Computed values

AgPb3BiTe5 (space group #160) was studied in r2SCAN+rVV10, where its volume equals 32.2 Å³/atom.
Within DFT-r2SCAN, Nb2BN (space group #63) is found to have a volume of 11.0 Å³/atom.
Li2CaTiO4 (space group I-42m) was studied in DFT-PBE, where its volume equals 11.6 Å³/atom.
Co2NiBe2B (space group Cmcm) was studied in DFT-r2SCAN, where its volume equals 8.1 Å³/atom.
H2Si2O (space group #59) was studied in r2SCAN+rVV10, where its volume equals 15.3 Å³/atom.
BaAg2GeSe4 (space group #23) was studied in r2SCAN+rVV10, where its volume equals 26.4 Å³/atom. In experiments on it, the volume is 26.44 Å³/atom (diffraction).
Within r2SCAN+rVV10, NaCuMnS2 (space group #156) is found to have a volume of 17.9 Å³/atom.
LiZn12 (space group #139) was studied in DFT-r2SCAN, where its volume equals 15.0 Å³/atom.
Ga2TaN2 (space group #194) was studied in r2SCAN+rVV10, where its volume equals 14.5 Å³/atom.
Na5H3O (space group #8) was studied in rev-vdW-DF2, where its volume equals 16.9 Å³/atom.
LiGaBr4 (space group #14) was studied in r2SCAN+rVV10, where its volume equals 27.9 Å³/atom.
Within DFT-r2SCAN, SrCuSi (space group P213) is found to have a volume of 22.1 Å³/atom.
Within r2SCAN+rVV10, YTe3 (space group #63) is found to have a volume of 30.0 Å³/atom.
Li3YAs2 (space group #164) was studied in DFT-r2SCAN, where its volume equals 17.4 Å³/atom.
Li2TbTl (space group #225) was studied in DFT-PBEsol, where its volume equals 19.4 Å³/atom.
La2WO6 (space group #68) was studied in DFT-r2SCAN, where its volume equals 15.0 Å³/atom. In the lab, La2WO6 (Pmn21) shows a volume of 15.04 Å³/atom (298 K, diffraction).